{"compound": "K2HfTaO6", "space_group": "P4/mmm", "system": "P4/mmm order with 67% unlike pairs", "method": "DFT-r2SCAN", "calculated band gap [eV]": 0.0}
{"compound": "ZnHgMg2Se4", "space_group": "#160", "method": "DFT-r2SCAN", "formation energy [eV per atom]": -1.0}
{"compound": "Ta2SrCa3O9", "space_group": "#164", "method": "MS1", "remark": "doubtful", "hole mass (harmonic mean over directions) [m_e]": 1.878}
{"compound": "W2Nb3Ni", "space_group": "Pmmm", "system": "on the lattice of W2Mo3Ni", "method": "DFT-r2SCAN", "density of states within about 0.2 eV of the Fermi level [states/eV per atom]": 0.830}
{"compound": "Bi2GaBa2", "space_group": "#36", "method": "DFT-r2SCAN", "formation energy [eV per atom]": -0.8}
{"compound": "Cu3HgPd", "space_group": "#15", "method": "MACE-MPA-0 (machine-learned potential)", "shear modulus (Hill average) [GPa]": 34.52, "Young's modulus (Hill average) [GPa]": 94.69, "Poisson's ratio (Hill average)": 0.371, "longitudinal speed of sound in a polycrystal [km/s]": 3.850, "transverse speed of sound in a polycrystal [km/s]": 1.742, "elastic Debye temperature [K]": 239.7}
{"compound": "C4H6N6O3", "space_group": "#15", "method": "rVV10", "volume [Å³ per atom]": 9, "expt.": "volume = 9.76 Å³/atom (100 K, diffraction)"}
{"compound": "AgNiTi4", "space_group": "#123", "method": "EAM (force field)", "lowest optical phonon at the zone centre (negative if imaginary) [cm⁻¹]": 78.78}